{"formula": "ScRh3", "sg": "Pm-3m", "xc": "r²SCANh", "net magnetization [μ_B/atom]": 0.0}
{"formula": "monoclinic W18O49", "xc": "r²SCAN+rVV10", "net magnetization [μ_B/atom]": 0.0}
{"formula": "W10O29", "sg": "P2/m", "xc": "HSE06", "net magnetization [μ_B/atom]": 0.0}
{"formula": "Pd2MnSn", "sg": "Fm-3m", "xc": "revPBE", "net magnetization [μ_B/atom]": 1.1, "observed": "saturation moment per atom 1.05 μB (ground state)"}
{"formula": "FeTe2O5Br", "sg": "P21/c", "xc": "AM05", "net magnetization [μ_B/atom]": 0.0}
{"formula": "CdCl2-type NiI2", "sg": "R-3m", "xc": "r²SCAN+rVV10", "remark": "in its own antiferromagnetic order", "net magnetization [μ_B/atom]": 0.0}
{"formula": "Mn2Al3Si3O11(OH)3", "sg": "P21/m", "xc": "revPBE", "remark": "in its own antiferromagnetic order", "net magnetization [μ_B/atom]": 0.0}
{"formula": "GdPd3", "sg": "Pm-3m", "xc": "r²SCAN+D4", "remark": "in its own antiferromagnetic order", "net magnetization [μ_B/atom]": 0.0, "observed": "saturation moment per atom 1.75 μB (cubic AuCu3 type, 1.8 K, isothermal magnetisation)"}
{"formula": "monoclinic CuF2", "sg": "P21/c", "xc": "PBE0", "remark": "in its own antiferromagnetic order", "net magnetization [μ_B/atom]": 0.0}
{"formula": "PrRu4P12", "sg": "Im-3", "xc": "LAK", "remark": "4f moments left out", "net magnetization [μ_B/atom]": 0.0}
{"formula": "pyrophanite (MnTiO3)", "sg": "R-3", "xc": "PBE0", "remark": "in its own antiferromagnetic order", "net magnetization [μ_B/atom]": 0.0}
{"formula": "C15 ZrFe2", "sg": "Fd-3m", "xc": "MS2", "net magnetization [μ_B/atom]": 1.0, "observed": "saturation moment per atom 1.153 μB (single crystal, 4.2 K, saturation magnetization)"}
{"formula": "rutile FeF2", "sg": "P42/mnm", "xc": "HSEsol", "remark": "in its own antiferromagnetic order", "net magnetization [μ_B/atom]": 0.0, "observed": "FeF2 (amorphous): saturation moment per atom 1.3 μB (film, approximate; saturated at high field, below 21 K, magnetization)"}
{"formula": "spinel ZnCr2O4", "xc": "optB86b-vdW", "remark": "in its own antiferromagnetic order", "net magnetization [μ_B/atom]": 0.0}
{"formula": "alpha-MnAs", "sg": "P63/mmc", "xc": "r²SCAN+D3", "net magnetization [μ_B/atom]": 1.8, "observed": "saturation moment per atom 1.7 μB (NiAs type)"}
{"formula": "rhombohedral Sm", "xc": "optB86b-vdW", "remark": "4f moments left out", "net magnetization [μ_B/atom]": 0.0}